Calculated properties

Task: estimate the LDA result for NiCoC4 (R-3m).
Answer: calculated band gap 0.00 eV

Q: What does PBE0 give for Al2ScN3 (P3m1)?
A: The calculated band gap is 4.94 eV.

Task: estimate the HSE06 result for Sn2GeSi7 (Imm2) (shear strain of +4.5% between the [001] and [100] directions).
Answer: calculated band gap 0.50 eV

Q: What does PBEsol give for rutile (titanium dioxide) (-3% biaxial strain parallel to (001))?
A: The calculated band gap is 1.89 eV.
Measurements on unstrained TiO2 (rutile, P42/mnm) find a band gap of 3.03 eV (direct forbidden).

Q: What does HSE06@PBE give for AlBNP (P3m1)?
A: The calculated band gap is 2.05 eV.

Task: estimate the PBE result for a sheet of C (+2% uniaxial strain in its plane, at right angles to a shortest lattice vector).
Answer: calculated band gap 0.00 eV

Q: What does PBE0@PBE give for RbCsClI (P4mm) (-2.4% biaxial strain parallel to (001))?
A: The calculated band gap is 5.91 eV.

Q: What does PBE give for VTi3Si4 (Pm) (P = 10 GPa)?
A: The calculated band gap is 0.00 eV.

Q: What does LDA give for O1-nickel dioxide (-0.5% biaxial strain parallel to (0001))?
A: The calculated band gap is 0.70 eV.

Q: What does PBE give for CdGaInO4 (R3m) (cell parameters taken from InGaZnO4)?
A: The calculated band gap is 0.99 eV.

Task: estimate the HSE06@PBE result for Zn2GeSiN4 (Pc).
Answer: calculated band gap 4.19 eV

Q: What does GW (G₀W₀@PBE) give for InGaN2 (P-4m2) (+5.4% shear strain between [110] and [001])?
A: The calculated band gap is 0.80 eV.
Experimentally, In0.5Ga0.5N (alloy, wurtzite, P63mc) has a band gap of 1.75 eV (film, 295 K, optical absorption).

Task: estimate the HSE06@PBE result for Si5GeN8 (Pm) (uniaxially strained by +1.5% along [100]).
Answer: calculated band gap 5.60 eV

Task: estimate the GW (G₀W₀@PBEsol) result for In3ScN4 (Pm-3m).
Answer: calculated band gap 0.72 eV

Q: What does PBE give for YbBaPI (R3m) (remark: 4f levels left out)?
A: The calculated band gap is 1.46 eV.

Q: What does r²SCAN give for skutterudite cobalt triarsenide (shear strain of +3% between the [001] and [110] directions) (remark: doubtful: the gap is so narrow that the bands may be crossed or inverted)?
A: The calculated band gap is 0.11 eV.
Measurements on unstrained CoAs3 (skutterudite, Im-3) find a band gap of 0.25 eV (approximate).

Q: What does HSE03 give for a sheet of ZrSSe?
A: The calculated band gap is 1.14 eV.

Q: What does PBEsol give for HfSiO4 (hafnium silicate) (I4_1md)?
A: The calculated band gap is 3.39 eV.
As measured, HfSiO4 (amorphous) has a band gap of 6.0 eV.

Task: estimate the HSE06 result for SiGe (P3m1).
Answer: calculated band gap 0.98 eV
Experimentally, Si0.5Ge0.5 (alloy, amorphous) has an optical gap of 1.43 eV (film, hydrogenated a-Si,Ge:H, about 50 at.% Ge, magnetron sputtered, Tauc plot).

Task: estimate the GLLB-SC result for a free-standing 2D crystal of MoW2S3Se3 (+1.2% in-plane uniaxial strain perpendicular to the shortest lattice vector).
Answer: calculated band gap 2.29 eV

Q: What does HSEsol give for K2Sb2ZrS6 (P-3)?
A: The calculated band gap is 2.21 eV.

Task: estimate the PBEsol result for TaNb3C4 (Pmm2).
Answer: calculated band gap 0.00 eV

Q: What does PBEsol give for In2Sc3N5 (I4/mmm) (+0.75% biaxial strain parallel to (110))?
A: The calculated band gap is 0.24 eV.

Task: estimate the LDA result for SnAuAg2 (Fm-3m).
Answer: calculated band gap 0.00 eV

Q: What does PBEsol+D3(BJ) give for MgBe3S2Te2 (R3m)?
A: The calculated band gap is 1.39 eV.

Task: estimate the LAK result for GeSiO4 (P3) (50% unlike-species pairs, P3 ordering).
Answer: calculated band gap 4.30 eV

Task: estimate the PBEsol result for SnGe (F222) (-3.6% biaxial strain parallel to (100)).
Answer: calculated band gap 0.00 eV

Q: What does HSE06 give for spinel magnesium scandium sulfide (relaxed from I41/amd)?
A: The calculated band gap is 2.62 eV.
As measured, it has a band gap of 3.0 eV (powder, 300 K, optical).

Q: What does GW (G₀W₀@PBE) give for LuNbO4 (lutetium niobate) (P-4m2) (cell parameters taken from ScNbO4) (remark: doubtful: the step to a band edge, which was taken from another method's bands, may not hold here)?
A: The calculated band gap is 0.97 eV.

Q: What does r²SCAN give for GaInSb2 (P3m1) (uniaxially strained by -3.6% along [11-20])?
A: The calculated band gap is 0.00 eV.
As measured, unstrained Ga0.5In0.5Sb (alloy, F-43m) has a band gap of 0.43 eV.

Q: What does GW (G₀W₀@PBE) give for Cs2BrI (P4/mmm) (-1.5% biaxial (001) strain at constant perpendicular cell length)?
A: The calculated band gap is 5.78 eV.

Task: estimate the B3PW91 result for tetragonal BTO (cell parameters taken from PbTiO3).
Answer: calculated band gap 3.58 eV
As measured, unstrained BaTiO3 (tetragonal, P4mm) has a band gap of 3.2 eV (approximate).